Simulation summary

Calculations on KTl4I5 [Immm] with r²SCAN+SOC yield a r2SCAN gap with SOC of 2.24 eV.

In experiments on CaO (NaCl type, Fm-3m), the band gap is 7.0 eV (approximate value). Calculations on calcium oxide [P6₃/mmc] with r²SCAN+SOC yield a r2SCAN gap with SOC of 3.98 eV.

With r²SCAN+SOC, we obtain for Zn₂SrCl₆ [C2/c] a r2SCAN gap with SOC of 4.74 eV.

Calculations on C₃₀H₁₈N₆ [P1̄] with r²SCAN+SOC yield a r2SCAN gap with SOC of 2.23 eV.

Experiment gives InO(OH) (Pmn21) an optical gap of 3.7 eV (at an unstated temperature, by diffuse reflectance, on a powder). With r²SCAN+SOC, we obtain for InO(OH) [Pmn21] a r2SCAN gap with SOC of 2.55 eV.

Calculations on Cs₂C₃HO₃N₃·2H₂O [Imm2] with r²SCAN+SOC yield a r2SCAN gap with SOC of 5.04 eV.

With r²SCAN+SOC, we obtain for NbRuAs [F-43m] a r2SCAN gap with SOC of 0.56 eV.

Calculations on ThLiCsS₃ [Cmcm] with r²SCAN+SOC yield a r2SCAN gap with SOC of 3.24 eV.